DFT results

1. Al3As2P (P3m1), (11-20) in-plane biaxial strain of +1.5%, no out-of-plane cell relaxation: HSE06@PBE theoretical band gap 2.02 eV
2. cubic Ag2O (Pn-3m): AM05 (remark: doubtful: so small a gap may close between the k-points) theoretical band gap 0.02 eV; vs observed: band gap 1.2 eV
3. Pb4S2SeTe (Pmm2), P = 1 GPa: DFT (LDA) (remark: doubtful: the gap is so narrow that the bands may be crossed or inverted) theoretical band gap 0.12 eV
4. rock-salt ClRb: PBE0 theoretical band gap 6.86 eV; vs observed: band gap 8.2 eV (rocksalt, 80 K, direct, Γ15(3/2)-Γ1 interband threshold, optical absorption)
5. yttrium aluminum oxide (YAlO3) (Imma): HSE06@PBE theoretical band gap 6.30 eV
6. wurtzite SZn (P6_3mc), -2.4% uniaxial strain parallel to [11-20]: HSE06@PBE theoretical band gap 3.38 eV; vs observed: unstrained SZn (2H, P63mc): band gap 3.91 eV (2 K, gap at Gamma)
7. indium aluminum phosphide (In5AlP6) (Cm), -1.5% uniaxial strain parallel to [001]: HSE06@PBE theoretical band gap 1.63 eV
8. WMo intermetallic (R-3m), P = 6 GPa: WC theoretical band gap 0.00 eV
9. Al3B5N8 (Pmm2): hybrid DFT (HSE06) theoretical band gap 4.87 eV
10. InGa5P5As (P3m1): DFT-PBE theoretical band gap 0.72 eV
11. hafnium tin sulfide (Hf3SnS8) (P-3m1): hybrid DFT (HSE06) theoretical band gap 1.75 eV
12. O8Si3Ti (P3m1), P3m1 site ordering, fraction of unlike pairs = 50%: DFT-PBEsol theoretical band gap 4.30 eV
13. wurtzite AlN (P63mc), -0.5% biaxial strain in the (0001) plane: GW (G0W0@PBE) theoretical band gap 5.77 eV; vs observed: unstrained AlN (wurtzite, P63mc): band gap 6.2 eV (300 K, direct)
14. CuAl2-type AuPb2: PBE+D3(BJ) theoretical band gap 0.00 eV; vs observed: band gap 0 eV (a metal, no gap)
15. HfO6SiZn2 (R3): HSE06@PBE theoretical band gap 5.39 eV
16. tetragonal HfO2: mBJ theoretical band gap 6.32 eV; vs observed: HfO2 (phase not stated): band gap 6.0 eV (gate dielectric)
17. Bi2I2SbTa (P-6m2): LDA (VWN) theoretical band gap 0.00 eV
18. As3B2Ga (Imm2), +0.5% (001) biaxial strain: HSE06@PBE theoretical band gap 1.19 eV
19. CGePbSi (P3m1), -1.2% (0001) biaxial strain: PW91 theoretical band gap 0.00 eV
20. tungsten oxide (WO2) (P2_1/c), at the lattice parameters of HfO2: DFT (r2SCAN) theoretical band gap 0.00 eV
21. indium gallium aluminum oxide (InGa2AlO6) (Cm): DFT (LDA) theoretical band gap 1.48 eV
22. BaGaGeH (P3m1), (11-20) in-plane biaxial strain of +4.5%, no out-of-plane cell relaxation: PBE+D3 theoretical band gap 0.00 eV
23. NbWMo3 intermetallic (Fmm2), +2% (001) biaxial strain: revPBE theoretical band gap 0.00 eV
24. yttrium gallium nitride (YGaN2) (R-3m): GW (G0W0@PBE) theoretical band gap 2.25 eV